compound  space group  experimental value  method  spin magnetisation [T]
Fe4Pd5Ag  P4/mmm  -  r²SCAN + SOC  1.17
half-Heusler MnRhSb  -  saturation moment per atom 1.21 μB (C1_b half-Heusler)  r²SCAN + SOC  0.76
CsCl-type HfCo  -  -  r²SCAN + SOC  0.35
Mn3Ni9Ga4  Pm-3m  -  r²SCAN + SOC  0.95
TiTaMn2  Fm-3m  -  r²SCAN + SOC  0.13
full-Heusler Ni2MnSn  -  saturation magnetisation 0.754 T (full Heusler, approximate value)  r²SCAN + SOC  0.95
quaternary Heusler MnCoNiSn  F-43m  saturation moment per atom 1.2 μB (5 K, magnetisation isotherm to 50 kOe)  r²SCAN + SOC  1.26
zinc-blende CrN  -  -  r²SCAN + SOC  1.18
V4SbTe8  F-43m  -  r²SCAN + SOC  0.25
FeRh2Zn  Fm-3m  -  r²SCAN + SOC  0.97
Mn2TaSi  Fm-3m  -  r²SCAN + SOC  0.24
kagome FeSn  P6/mmm  -  r²SCAN + SOC  0.77
NbCo4Cu  F-43m  -  r²SCAN + SOC  0.89
ZrMnNi4  F-43m  -  r²SCAN + SOC  0.78
ZrMn4Ni15  P4/mmm  -  r²SCAN + SOC  1.11
L12 Pd3Ag  -  -  r²SCAN + SOC  0.10
Fe2Pd  Fd-3m  -  r²SCAN + SOC  1.76
ScNi4Au  F-43m  -  r²SCAN + SOC  0.19
HfCo4Au  F-43m  -  r²SCAN + SOC  0.90
CaCu3Ga2Sb2O12  Pn-3  -  r²SCAN + SOC  0.17
Fr2KGdBr6  Fm-3m  -  r²SCAN + SOC  0.20
VFe2Ni  P4/mmm  -  r²SCAN + SOC  0.72
CrS2  Fd-3m  -  r²SCAN + SOC  0.45
MgTaCo4  F-43m  -  r²SCAN + SOC  0.79